Computed values

With PET-OMAD-S (machine-learned potential), we obtain for Sc2PdAu (P4/mmm) (remark: without LO-TO splitting) a highest-frequency Γ mode without LO–TO splitting of 259 cm-1. With PET-OMat-S (machine-learned potential), we obtain for monoclinic AuV2 (C2/m, #12) (uniaxial [001] strain of -2.4%) (remark: without LO-TO splitting) a highest-frequency Γ mode without LO–TO splitting of 283 cm-1. Calculations on monoclinic Al2CuSe3I (Cm, #8) (at 8 gigapascals) with r2SCAN meta-GGA (remark: without LO-TO splitting) yield a highest-frequency Γ mode without LO–TO splitting of 428 cm-1. With HSE06 hybrid DFT, we obtain for hexagonal MoAs (P63/mmc, #194) (remark: without LO-TO splitting) a highest-frequency Γ mode without LO–TO splitting of 328 cm-1. With PET-OMat-S (machine-learned potential), we obtain for NaAlSbH (P63mc) (remark: without LO-TO splitting) a highest-frequency Γ mode without LO–TO splitting of 1610 cm-1. Calculations on Sn2GePb5 (Pm) (+4.5% biaxial strain in the (001) plane) with DFT (PBEsol) (remark: without LO-TO splitting) yield a highest-frequency Γ mode without LO–TO splitting of 161 cm-1. With r²SCAN+D3(BJ), we obtain for HfV3S3Se5 (P3m1) (remark: without LO-TO splitting) a highest-frequency Γ mode without LO–TO splitting of 350 cm-1. Calculations on epsilon-Ni3N (-1.2% biaxial strain parallel to (10-10)) with PET-OMAD-S (machine-learned potential) (remark: without LO-TO splitting) yield a highest-frequency Γ mode without LO–TO splitting of 642 cm-1. With DFT (PBEsol), we obtain for Al5Sb3O3 (Pmm2) (remark: without LO-TO splitting) a highest-frequency Γ mode without LO–TO splitting of 1043 cm-1. With r2SCAN meta-GGA, we obtain for monoclinic TlK2RbBr4 (P2/m, #10) (+3.6% biaxial strain parallel to (001), zero out-of-plane strain) (remark: without LO-TO splitting) a highest-frequency Γ mode without LO–TO splitting of 115 cm-1. With r2SCAN meta-GGA, we obtain for rhombohedral OsFrF6 (R-3m, #166) (remark: without LO-TO splitting) a highest-frequency Γ mode without LO–TO splitting of 675 cm-1. With PET-OMat-S (machine-learned potential), we obtain for trigonal InGaAsSb (P3m1, #156) (remark: without LO-TO splitting) a highest-frequency Γ mode without LO–TO splitting of 238 cm-1. With PBE0+SOC, we obtain for orthorhombic CuCsSe (Cmcm, #63) (uniaxial [100] strain of -2.4%) (remark: without LO-TO splitting) a highest-frequency Γ mode without LO–TO splitting of 325 cm-1. When MoSe2 (2H, P63/mmc) is measured, the highest zone-centre phonon is 353 cm⁻¹ (few layers, film, 2 layers, 300 K, confocal Raman). With r²SCAN+D3(BJ), we obtain for 3R-MoSe2 (R3m, #160) (uniaxial [11-20] strain of -3%) (remark: without LO-TO splitting) a highest-frequency Γ mode without LO–TO splitting of 357 cm-1. Calculations on rhombohedral BiY6O12 (R-3, #148) (uniaxial [0001] strain of -0.8%) with DFT (PBEsol) (remark: without LO-TO splitting) yield a highest-frequency Γ mode without LO–TO splitting of 619 cm-1. Calculations on rhombohedral ScAs3Te6 (R3m, #160) with HSE06+D3(BJ) (remark: without LO-TO splitting) yield a highest-frequency Γ mode without LO–TO splitting of 276 cm-1. Calculations on rhombohedral Al5As2Sb3 (R3m, #160) (same cell size and shape as Ga5As2Sb3) with DFT (PBEsol) (remark: without LO-TO splitting) yield a highest-frequency Γ mode without LO–TO splitting of 369 cm-1. With r2SCAN meta-GGA, we obtain for AlInO2 (I4mm) (-1% uniaxial strain along [110]) (remark: without LO-TO splitting) a highest-frequency Γ mode without LO–TO splitting of 658 cm-1. Calculations on Rb3AuI2 (I4/mmm) with r²SCAN+D3(BJ) (remark: without LO-TO splitting) yield a highest-frequency Γ mode without LO–TO splitting of 91 cm-1. With r2SCAN meta-GGA, we obtain for hexagonal GaTiB (P-6m2, #187) (+1% biaxial strain parallel to (0001)) (remark: without LO-TO splitting) a highest-frequency Γ mode without LO–TO splitting of 609 cm-1. Calculations on tetragonal OsNaCsO4 (I-4, #82) with MACE-MPA-0 (machine-learned potential) (remark: without LO-TO splitting) yield a highest-frequency Γ mode without LO–TO splitting of 857 cm-1. Calculations on Zn2Al2Se3Te2 (P-3m1) with PET-OMAD-S+D3(BJ) (machine-learned potential) (remark: without LO-TO splitting) yield a highest-frequency Γ mode without LO–TO splitting of 468 cm-1. With DFT (PBEsol), we obtain for tetragonal Al2TeSe4 (I4/m, #87) (+2% biaxial strain parallel to (001)) (remark: without LO-TO splitting) a highest-frequency Γ mode without LO–TO splitting of 406 cm-1. Calculations on rhombohedral CuAgBr6 (R-3, #148) with HSE06 hybrid DFT (remark: without LO-TO splitting) yield a highest-frequency Γ mode without LO–TO splitting of 196 cm-1.